First-principles data

indium monotelluride (InTe) (P63/mmc) ((0001) in-plane biaxial strain of -1.2%) was studied in PET-MAD-S 1.6+D3(BJ) (machine-learned potential), where its lowest ω_opt(Γ) (< 0 if imaginary) equals 16.25 cm⁻¹. Within rev-vdW-DF2, germanium difluoride (GeF2) (P212121) is found to have a volume of 15.7 Å^3/atom. In experiments on it, the volume is 16.73 Å³/atom (diffraction). SbTaCl8 (P2) was studied in PBE+D3(BJ), where its lowest ω_opt(Γ) (< 0 if imaginary) equals 18.07 cm⁻¹. Within PBEsol, GeSi4 (R3m) (+3% uniaxial strain along [0001]) is found to have an avg. transverse strain ε_T of -0.493 %.